## monoclinic HfV<sub>3</sub>Si<sub>4</sub> in Pm
GGA-PBE results
ΔE<sub>f</sub>: -0.45 eV/atom

## Ag2InSn in P3m1, +2% biaxial strain in the (0001) plane, other dimensions held
r2SCAN meta-GGA results
remark: doubtful
density of states within about 0.2 eV of the Fermi energy: 0.326 states/eV per atom

## Ti3MoN2 in Imm2, -3% biaxial strain in the (001) plane, other dimensions held
GGA-PBE results
density of states within about 0.2 eV of the Fermi energy: 0.634 states/eV per atom
strain energy per atom: 40.53 meV per atom
average in-plane stress (tensile positive): -18.93 GPa

## trigonal Ba<sub>3</sub>ZrNb<sub>2</sub>O<sub>9</sub> in P-3m1
MACE-MPA-0 (machine-learned potential) results
second-order elastic constant C<sub>44</sub>: 82.63 GPa

## rhombohedral MgO in R-3m, biaxially strained by +0.5% in the (0001) plane
GGA-PBEsol results
cell volume per atom: 9.5 Å3/atom
measured: unstrained MgO (Fm-3m): volume = 9.34 Å³/atom (diffraction)

## BaSr2Ti3O9 in P-3m1, +2% biaxial strain in the (11-20) plane
GGA-PBEsol results
cell volume per atom: 12.4 Å3/atom

## cubic GeC<sub>7</sub> in P-43m, biaxially strained by -0.5% in the (001) plane
GGA-PBEsol results
harmonic mean of the directional hole effective masses: 0.336 m_0
strain energy per atom: 0.843 meV per atom
average in-plane stress (tensile positive): -4.011 GPa

## monoclinic Ta<sub>3</sub>NbTi<sub>2</sub>C<sub>6</sub> in C2, at 5 gigapascals
optB88-vdW results
cell volume per atom: 10.7 Å3/atom

## zinc-blende HgSe in F-43m, +1.2% biaxial strain in the (001) plane
r2SCAN meta-GGA results
cell volume per atom: 29.8 Å3/atom
measured: unstrained HgSe (F-43m): volume = 28.07 Å³/atom (diffraction)

## trigonal HfTiSe<sub>4</sub> in P-3m1, using the HfTiS<sub>4</sub> cell parameters
optB88-vdW results
calculated energy band gap: 0.00 eV

## rhombohedral PbSi<sub>5</sub>N<sub>8</sub> in R-3m
r2SCAN meta-GGA results
remark: without LO-TO splitting
maximum zone-center phonon frequency (no LO-TO splitting): 902 cm^-1

## monoclinic LaLuF<sub>6</sub> in P2/m, +2.4% [010] uniaxial strain
GGA-PBE results
strain energy per atom: 2.333 meV per atom
σ (uniaxial, tension positive): 2.325 GPa

## trigonal TiS<sub>2</sub> in P-3m1
PBE+D3(BJ) results
cell volume per atom: 17.9 Å3/atom
measured: volume = 19.14 Å³/atom (diffraction)

## hexagonal SiGe in P-6m2, biaxially strained by +0.8% in the (10-10) plane
GGA-PBE results
cell volume per atom: 22.4 Å3/atom

## orthorhombic InBiF<sub>4</sub> in Cmmm
HSEsol results
calculated minimum direct band gap: 2.612 eV

## CdInAlO<sub>4</sub>, freestanding sheet
GGA-PBE results
remark: doubtful
CBM depth below vacuum: 4.56 eV

## tetragonal MoNbN<sub>2</sub> in P4/mmm, using the HfNbN<sub>2</sub> cell parameters
GGA-PBEsol results
magnetic moment: 0.00 μ_B/atom

## L12-ordered NiPt<sub>3</sub>
optB88-vdW results
remark: doubtful
magnetic moment: 0.32 μ_B/atom

## Hf2ZrS6 in C2/m
PBE+D3(BJ) results
shortest bond length from S to its first coordination sphere: 2.538 Å
maximum first-shell S–neighbour separation r<sub>max</sub>: 2.559 Å

## hexagonal V<sub>4</sub>P<sub>2</sub>O in P-6m2
GGA-PBE results
density of states within about 0.2 eV of the Fermi energy: 1.163 states/eV per atom

## hexagonal BaSnS<sub>3</sub> in P6<sub>3</sub>/mmc
r2SCAN meta-GGA results
cell volume per atom: 26.1 Å3/atom

## orthorhombic HfTi<sub>3</sub>N<sub>4</sub> in Cmmm, biaxially strained by +3% in the (100) plane
GFN1-xTB (tight binding) results
strain energy per atom: 22.01 meV per atom
average in-plane stress (tensile positive): 11.10 GPa

## trigonal SnGe<sub>2</sub> in P-3m1
LAK results
remark: doubtful
density of states within about 0.2 eV of the Fermi energy: 0.031 states/eV per atom

## tetragonal Mn<sub>2</sub>Co<sub>3</sub>Ni<sub>3</sub> in P-4m2, +1% [001] uniaxial strain
GGA-PBE results
cell volume per atom: 11.1 Å3/atom

## tetragonal GeSi<sub>5</sub>N<sub>8</sub> in I-4
r2SCAN meta-GGA results
conduction-band effective mass: 0.69 m_0

## orthorhombic AgCuSn<sub>2</sub> in Pmm2, using the AgCuAl<sub>2</sub> cell parameters
GGA-PBEsol results
remark: doubtful
isotropically averaged Drude plasma energy: 9.987 eV

## monoclinic AuSbV<sub>2</sub>O<sub>7</sub> in C2, biaxially strained by +3% in the (001) plane
GGA-PBEsol results
remark: doubtful
harmonic mean of the directional hole effective masses: 1.803 m_0

## hexagonal Ba<sub>3</sub>BPO<sub>7</sub> in P6<sub>3</sub>mc
TPSS results
conduction-band effective mass: 0.60 m_0

## rhombohedral BiSbSeTe<sub>2</sub> in R3m, biaxially strained by -0.75% in the (0001) plane
PBE+D3(BJ) results
minimum optical phonon frequency ω<sub>min</sub> at the Γ point (imaginary modes negative): 45.35 cm^-1

## GeS, freestanding sheet, +0.75% uniaxial strain along the shortest lattice vector
GGA-PBE results
remark: without LO-TO splitting
maximum zone-center phonon frequency (no LO-TO splitting): 332 cm^-1

## R-Nb<sub>2</sub>O<sub>5</sub>, +2% [100] uniaxial strain
GGA-PBEsol results
lattice parameter a: 13.13 Å
lattice parameter b: 3.786 Å
unit cell dimension c: 3.941 Å
mass density: 4.508 g/cm^3
⟨d<sub>NN</sub>⟩: 1.864 Å
shortest bond length from Nb to its first coordination sphere: 1.794 Å
measured: unstrained Nb2O5 (monoclinic): density = 4.6 g/cm³

## ZrMn4Al8 in I4/mmm, at 6 GPa
vdW-DF-cx results
density of states within about 0.4 eV of the Fermi energy: 0.621 states/eV per atom